Simulation summary

At the DFT-LDA level, CaO (calcium oxide) (P = 12 GPa) shows a hole eff. mass (directional harmonic avg.) of 0.771 mₑ, a Voigt–Reuss–Hill shear modulus of 103.6 GPa, a polycrystalline Young's modulus (Hill) of 261.1 GPa, an elastic modulus C11 of 380.4 GPa and an elastic modulus C12 of 81.38 GPa. When CaO (Fm-3m) at ambient pressure is measured, the Young's modulus is 181 GPa (polycrystal, 273 K) and the C11 is 219.4 GPa (Brillouin scattering). When CaO (NaCl type, Fm-3m) at ambient pressure is measured, the C12 is 59 GPa (single crystal, 298 K). When CaO (lime, Fm-3m) at ambient pressure is measured, the shear modulus is 81.2 GPa (298 K, isotropic average).